{"compound": "SiGe", "space_group": "P-3m1", "system": "+2.4% biaxial strain in the (11-20) plane, other dimensions held", "method": "GFN1-xTB (tight binding)", "remark": "without LO-TO splitting", "highest phonon wavenumber at q = 0 (without LO–TO splitting) [cm^-1]": 401, "experimental value": "Si0.5Ge0.5 (diamond-type random alloy, Fd-3m): highest zone-centre phonon = 490 cm⁻¹ (film, 300 K, Raman scattering)"}
{"compound": "TiMoRh3Co3", "space_group": "P4mm", "method": "PET-OMat-S (machine-learned potential)", "remark": "without LO-TO splitting", "highest phonon wavenumber at q = 0 (without LO–TO splitting) [cm^-1]": 247}
{"compound": "tetragonal ordered Sn₀.₅Ge₀.₅S", "space_group": "P4/mmm, no. 123", "method": "PET-MAD-S 1.6 (machine-learned potential)", "remark": "without LO-TO splitting", "highest phonon wavenumber at q = 0 (without LO–TO splitting) [cm^-1]": 118}
{"compound": "rhombohedral AgBiS₂", "space_group": "R-3m, no. 166", "system": "+3.6% uniaxial strain along [11-20], other dimensions held", "method": "CHGNet 0.3.0+D3(BJ) (machine-learned potential)", "remark": "without LO-TO splitting", "highest phonon wavenumber at q = 0 (without LO–TO splitting) [cm^-1]": 191}
{"compound": "HfZr3Ti2N6", "space_group": "Amm2", "method": "MACE-MPA-0 (machine-learned potential)", "remark": "without LO-TO splitting", "highest phonon wavenumber at q = 0 (without LO–TO splitting) [cm^-1]": 568}
{"compound": "hexagonal SbBN₂", "space_group": "P-6m2, no. 187", "method": "LDA", "remark": "without LO-TO splitting", "highest phonon wavenumber at q = 0 (without LO–TO splitting) [cm^-1]": 838}
{"compound": "CaCl2-type PtO₂", "system": "-1.2% biaxial strain in the (001) plane", "method": "PET-OMat-S (machine-learned potential)", "remark": "without LO-TO splitting", "highest phonon wavenumber at q = 0 (without LO–TO splitting) [cm^-1]": 678, "experimental value": "unstrained PtO2 (α, P-3m1): highest zone-centre phonon = 560 cm⁻¹ (Eg, highest of Raman-active modes only, Raman scattering)"}
{"compound": "hexagonal SnMoS₂Se₂", "space_group": "P-6m2, no. 187", "system": "+2% biaxial strain in the (0001) plane", "method": "LDA", "remark": "without LO-TO splitting", "highest phonon wavenumber at q = 0 (without LO–TO splitting) [cm^-1]": 350}
{"compound": "LiCNS", "space_group": "P63mc", "method": "PBE", "remark": "without LO-TO splitting", "highest phonon wavenumber at q = 0 (without LO–TO splitting) [cm^-1]": 2179}
{"compound": "rhombohedral ordered AlAs₀.₅Sb₀.₅", "space_group": "R3m, no. 160", "system": "+2% biaxial strain in the (11-20) plane", "method": "CHGNet 0.3.0 (machine-learned potential)", "remark": "without LO-TO splitting", "highest phonon wavenumber at q = 0 (without LO–TO splitting) [cm^-1]": 279}
{"compound": "trigonal VSe₂", "space_group": "P-3m1, no. 164", "method": "PBE+D3(BJ)", "remark": "not the ground state; without LO-TO splitting", "highest phonon wavenumber at q = 0 (without LO–TO splitting) [cm^-1]": 349}
{"compound": "tetragonal ordered InAs₀.₂₅Sb₀.₇₅", "space_group": "P-4m2, no. 115", "system": "at 1 GPa", "method": "PBE", "remark": "without LO-TO splitting", "highest phonon wavenumber at q = 0 (without LO–TO splitting) [cm^-1]": 189}